Simulation summary

Q: What does r2SCAN give for cubic Ba₂YTaO₆ (No. 225)?
A: The high-frequency dielectric constant is 4.25.

Q: What does revPBE give for akimotoite (MgSiO3) (R-3)?
A: The heat of formation is -2.51 eV atom⁻¹.
Experimentally, it has a formation enthalpy of -1486.6 kJ/mol, or -3.0815 eV/atom (ilmenite, 298.15 K).

Q: What does HSE06+D3 give for perovskite KCuF₃ (No. 140)?
A: The volume per atom is 13.3 Å3/atom.
Measurements on it find a volume of 13.48 Å³/atom (diffraction).

Task: estimate the BLYP result for ulexite (NaCaB₅O₆(OH)₆·5H₂O).
Answer: heat of formation -1.64 eV atom⁻¹

Task: estimate the vdW-DF2, Reuss's bound, as under hydrostatic pressure result for smithsonite (ZnCO₃).
Answer: K_0 104 GPa
Experimentally, it has a bulk modulus of 124 GPa.

Q: What does r2SCAN+U with independent particles and r2SCAN+U's gap, at 589 nm give for cubic Y₃Fe₅O₁₂ (No. 230) (on the r2SCAN+U structure)?
A: The index of refraction is 2.34 and the Δn is 0.000.
When it is measured, the refractive index is 2.22 (single crystal, at 1153 nm).

Task: estimate the vdW-DF2 result for hexagonal K₂Si₄O₉ (No. 176).
Answer: computed band gap E_g 4.51 eV

Q: What does r2SCAN+D3 give for lillianite Pb₃Bi₂S₆?
A: The K_0 is 53 GPa.